Computed values

At the HSE06 level, monoclinic Cu2SiS3 shows a computed band gap Eg of 2.46 eV. In experiments on it, the band gap is 2.56 eV (powder).
According to HSE06, Ba5As3O (#140) has a computed band gap Eg of 0.85 eV.
At the r2SCAN level, Zn15Pd2Sr2 (#166) shows a computed band gap Eg of 0.00 eV.
At the HSE06 level, TiLu2O5 (#63) shows a computed band gap Eg of 4.80 eV.
According to r2SCAN+rVV10, layered perovskite Ti2Ca3O7 has a computed band gap Eg of 2.90 eV. In the lab, it shows a band gap of 3.94 eV (single crystal, 300 K, optical absorption).
According to HSE06, M'-terbium tantalate (remark: 4f levels left out) has a computed band gap Eg of 5.72 eV. Experiment gives TbTaO4 (C2/c) a band gap of 4.0 eV (optical transmittance).
According to HSE06, ZnHgCa14O16 (#123) has a computed band gap Eg of 2.77 eV.
According to HSE06, Bi2AgSe3Cl (#12) has a computed band gap Eg of 0.86 eV.
At the HSE06 level, GaSrN (#129) shows a computed band gap Eg of 0.00 eV.
According to evGW0, BeZn3Se4 (#215) has a computed band gap Eg of 3.55 eV.
At the DD-RSH-CAM with spin-orbit coupling level, defect chalcopyrite mercury thiogallate shows a computed band gap Eg of 3.13 eV. Experiment gives HgGa2S4 (I-4) a band gap of 2.84 eV.
At the r2SCAN level, Os7Sc4Ge6 (#229) shows a computed band gap Eg of 0.00 eV.
According to r2SCAN, Sc2YN3 (#71) has a computed band gap Eg of 0.41 eV.
According to r2SCAN, Al6CoSi2 (#189) has a computed band gap Eg of 0.00 eV.
According to HSE06, Bi2Te2O5(TeO3)2 (P21/c) has a computed band gap Eg of 4.09 eV.
According to r2SCAN, GaCdON (#31) has a computed band gap Eg of 0.90 eV.
According to HSE06, Zn4SeS3 (P-43m) has a computed band gap Eg of 3.03 eV.
According to r2SCANh, pabstite (SnBaSi3O9) has a computed band gap Eg of 5.61 eV.
According to DD-RSH-CAM with spin-orbit coupling, Cd4SeS3 (#215) has a computed band gap Eg of 2.41 eV.
At the PBEsol level, L12 Pt3Pb (Pm-3m) shows a computed band gap Eg of 0.00 eV.
At the HSE06+D3 level, BiAl2As (#122) shows a computed band gap Eg of 1.49 eV.
At the HSE06 level, ZnNdSbO (#129) (remark: 4f levels left out) shows a computed band gap Eg of 0.82 eV.
According to HSE06, Ga2BaSiS6 (#1) has a computed band gap Eg of 3.75 eV. As measured, Ga2BaSiS6 (trigonal, R3) has a band gap of 3.75 eV.
According to HSE06, defect chalcopyrite SnHg2Se4 (#82) has a computed band gap Eg of 1.09 eV.
At the HSE06 level, calcium ferrate(VI) (#88) shows a computed band gap Eg of 2.93 eV.
At the DD-r2SCANH with spin-orbit coupling level, InMgAgSe3 (#8) shows a computed band gap Eg of 1.56 eV.
According to r2SCAN, Ag2MgGeSe4 (I-4) has a computed band gap Eg of 1.00 eV.
At the HSE06 level, cesium tellurite (#150) shows a computed band gap Eg of 4.71 eV.
At the HSE06 level, olivine-type SnMg2S4 shows a computed band gap Eg of 3.24 eV. In the lab, it shows a band gap of 2.05 eV (orthorhombic, approximate).
At the HSE06 level, Sr3VO6 (Cmc21) shows a computed band gap Eg of 2.32 eV.
At the HSE06 level, InSr3P3 (#62) shows a computed band gap Eg of 1.45 eV.
At the HSEsol level, CdMgO2 (#166) shows a computed band gap Eg of 3.02 eV.